Heusler AlNbRu2 by r²SCAN => atomic volume 14.6 Å^3/atom; vs lab value: volume 14.43 Å³/atom (diffraction)
Cd4Se3S (space group R3m) by r²SCAN => r2SCAN Boltzmann-transport lattice thermal conductivity κl along the best-conducting direction at room temperature 6.11 W/mK
Cu2AlBSe4 (space group I-4), temperature: 300 by HSE => κL along the highest-κL direction (BTE, HSE06, 300 K) 4.78 W/mK, κL,avg (300 K, isotopically pure, BTE, HSE06) 4.45 W/mK, four-phonon scattering fraction for heat-carrying phonons at room temperature (BTE, HSE06) 9.0 %, cutoff MFP giving half of the total lattice thermal conductivity at room temperature by the BTE with the HSE06 hybrid functional 104.4 nm, 300 K lattice thermal conductivity (LTC) along a from the Peierls–Boltzmann equation using HSE06 4.20 W/mK, κ_lat along the b axis at room temperature from the phonon Boltzmann equation in HSE06 4.20 W/mK
zircon-type yttrium orthovanadate by r2SCAN+rVV10 => modulus of rigidity 53 GPa, modulus of elasticity 142 GPa; vs lab value: Young's modulus 133 GPa
NbTaCu6S8 (space group P-4m2, #115), (110) slab by r²SCAN => E_vac − E_VBM 4.81 eV
GaCe3 (space group Pm-3m, #221), (100) slab by r²SCAN => WF 2.70 eV
AgCuInGaTe4 (space group I-4) by r2SCANh => calculated band gap 1.11 eV
NiSmSb2 (space group P4/nmm, #129), (201) slab, NSP calculation by r²SCAN => surface energy 0.85 J/m^2
PdB2O4 (space group I-42d, #122) by r2SCAN0 => E_f -2.11 eV atom⁻¹
Pr3Co13B2 (space group P6/mmm), (11-22) surface by r²SCAN => surface energy 1.81 J/m^2
Fe2YGe2 (space group I4/mmm, #139) by r2SCAN, with independent particles => thin-film extinction coefficient (k) at λ = 193 nm 2.24, film refractive index at 193 nm 1.79, film thickness required to reach an optical density of 3 at 193 nm 48 nm
Cd2OS (space group Pna21, #33) by HSE => magnetic moment 0.00 μB/atom